{"compound": "Sr4PSe2", "space_group": "Cmcm, no. 63", "system": "arsenic substitutional on phosphorus (As_P), 1/6 substitution", "method": "r²SCAN", "lattice constant a [Å]": 4.355, "lattice constant b [Å]": 14.38, "lattice constant c [Å]": 14.70, "mean distance from the doped site to its 6 nearest neighbours [Å]": 3.226, "change in volume per atom [%]": 0.384}
{"compound": "Cs4Fe2O5", "space_group": "C2/c", "method": "r²SCAN", "remark": "not the ground state", "lattice constant a [Å]": 7.440, "lattice constant b [Å]": 18.20, "lattice constant c [Å]": 7.707}
{"compound": "mitrofanovite Pt3Te4", "system": "scandium substitutional on platinum (Sc_Pt) (next to 3 Pt and 3 Te), 1/12 substitution", "method": "r²SCAN", "lattice constant a [Å]": 4.032, "lattice constant c [Å]": 37.02, "mean distance from the doped site to its 6 nearest neighbours [Å]": 2.805, "change in volume per atom [%]": 1.321}
{"compound": "calcium tin oxide", "space_group": "Pnma, no. 62", "system": "selenium substitutional on oxygen (Se_O) (next to 2 Ca and 2 Sn), 1/24 substitution", "method": "HSE06", "lattice constant a [Å]": 5.662, "lattice constant b [Å]": 8.174, "lattice constant c [Å]": 5.572, "mean distance from the doped site to its 4 nearest neighbours [Å]": 2.583, "change in volume per atom [%]": 4.575}
{"compound": "Zr4C2TeSe", "space_group": "P-6m2, no. 187", "method": "r²SCAN", "lattice constant a [Å]": 3.522, "lattice constant c [Å]": 12.92, "density [g/cm³]": 7.122, "mean distance to the nearest neighbour [Å]": 2.486, "shortest distance between two atoms [Å]": 2.350}
{"compound": "AlCuPt2", "space_group": "P4/mmm, no. 123", "system": "nickel substitutional on copper (Ni_Cu), 1/8 substitution", "method": "r²SCAN", "lattice constant a [Å]": 3.952, "lattice constant c [Å]": 3.514, "mean distance from the doped site to its 12 nearest neighbours [Å]": 2.681, "change in volume per atom [%]": -0.215}
{"compound": "Sc6Ga2N", "space_group": "Fm-3m", "system": "Cd substituting for Ga, 1 in 8", "method": "r²SCAN", "lattice constant a [Å]": 8.799, "mean distance from the doped site to its 12 nearest neighbours [Å]": 3.145, "change in volume per atom [%]": 0.817}
{"compound": "Cs4Cl3Br", "space_group": "Cmmm, no. 65", "system": "sulfur substitutional on chlorine (S_Cl) (site 2 of 2), 1/12 substitution", "method": "HSE06", "lattice constant a [Å]": 10.07, "lattice constant b [Å]": 14.26, "lattice constant c [Å]": 5.055, "mean distance from the doped site to its 6 nearest neighbours [Å]": 3.619, "change in volume per atom [%]": 0.491}
{"compound": "AlInBP3", "space_group": "P3m1, no. 156", "method": "HSE06", "lattice constant a [Å]": 3.739, "lattice constant c [Å]": 9.451, "density [g/cm³]": 3.563, "mean distance to the nearest neighbour [Å]": 2.211, "shortest distance between two atoms [Å]": 1.964}
{"compound": "Al5Mo", "space_group": "P6322, no. 182", "system": "indium substitutional on molybdenum (In_Mo), 1/8 substitution", "method": "r²SCAN", "lattice constant a [Å]": 4.889, "lattice constant c [Å]": 8.943, "mean distance from the doped site to its 12 nearest neighbours [Å]": 2.901, "change in volume per atom [%]": 1.948}
{"compound": "PdPtSi", "space_group": "Pnma, no. 62", "method": "r²SCAN", "lattice constant a [Å]": 6.445, "lattice constant b [Å]": 3.743, "lattice constant c [Å]": 7.217}
{"compound": "Zr4PN2", "space_group": "Cmcm, no. 63", "system": "carbon substitutional on nitrogen (C_N), 1/8 substitution", "method": "r²SCAN", "lattice constant a [Å]": 3.396, "lattice constant b [Å]": 10.92, "lattice constant c [Å]": 11.44, "mean distance from the doped site to its 6 nearest neighbours [Å]": 2.313, "change in volume per atom [%]": 0.741}
{"compound": "calcium selenate", "space_group": "I41/a, no. 88", "measured": "a = 5.054, c = 11.678 Å (single crystal, single-crystal X-ray diffraction)", "method": "r²SCAN", "lattice constant a [Å]": 5.069, "lattice constant c [Å]": 11.63}
{"compound": "PdPtRhNb", "space_group": "I-4m2, no. 119", "method": "r²SCAN", "lattice constant a [Å]": 3.946, "lattice constant c [Å]": 7.785}
{"compound": "barium zinc oxysulfide", "space_group": "Pca21, no. 29", "method": "r²SCAN", "lattice constant a [Å]": 6.295, "lattice constant b [Å]": 8.906, "lattice constant c [Å]": 6.024}
{"compound": "Cs3TeO3F3", "space_group": "R3", "system": "S substituting for O, 1 in 9", "method": "HSE06", "lattice constant a [Å]": 6.903, "lattice constant c [Å]": 16.95, "mean distance from the doped site to its nearest neighbour [Å]": 2.318, "change in volume per atom [%]": 4.472}
{"compound": "IrGeSe", "space_group": "P-1, no. 2", "method": "r²SCAN", "lattice constant a [Å]": 6.150, "lattice constant b [Å]": 6.156, "lattice constant c [Å]": 6.262}
{"compound": "Mn2YSi2", "space_group": "I4/mmm, no. 139", "system": "gallium substitutional on silicon (Ga_Si), dopant: Ga, 5.56%", "method": "PBEsol", "lattice constant a [Å]": 3.848, "lattice constant c [Å]": 10.27, "mean distance from the doped site to its 5 nearest neighbours [Å]": 2.423, "change in volume per atom [%]": 0.597}
{"compound": "VTiZr3N5", "space_group": "Imm2, no. 44", "method": "r²SCAN", "remark": "not the ground state", "lattice constant a [Å]": 3.174, "lattice constant b [Å]": 4.467, "lattice constant c [Å]": 15.75, "density [g/cm³]": 6.582, "mean distance to the nearest neighbour [Å]": 2.214, "shortest distance between two atoms [Å]": 2.196}
{"compound": "Al3Cu8", "space_group": "C2/m, no. 12", "method": "r²SCAN", "lattice constant a [Å]": 8.254, "lattice constant b [Å]": 3.560, "lattice constant c [Å]": 9.394, "density [g/cm³]": 7.335, "mean distance to the nearest neighbour [Å]": 2.550, "β of the conventional cell [°]": 104.8}
{"compound": "Ti3Zr5N8", "space_group": "Cmm2, no. 35", "method": "r²SCAN", "lattice constant a [Å]": 6.323, "lattice constant b [Å]": 8.945, "lattice constant c [Å]": 6.315}
{"compound": "Pd3Ti2Te8Se2", "space_group": "P3m1, no. 156", "method": "r2SCAN+D3(BJ)", "lattice constant a [Å]": 3.898, "lattice constant c [Å]": 28.55}
{"compound": "magnesium zirconium trioxide", "space_group": "R-3, no. 148", "system": "aluminum substitutional on magnesium (Al_Mg), 1/8 substitution", "method": "r²SCAN", "lattice constant a [Å]": 5.324, "lattice constant c [Å]": 13.91, "mean distance from the doped site to its 6 nearest neighbours [Å]": 1.976, "change in volume per atom [%]": -1.907}
{"compound": "InMg7", "space_group": "Fm-3m, no. 225", "system": "lead substitutional on indium (Pb_In), 1/8 substitution", "method": "r²SCAN", "lattice constant a [Å]": 8.980, "mean distance from the doped site to its 12 nearest neighbours [Å]": 3.205, "change in volume per atom [%]": 0.316}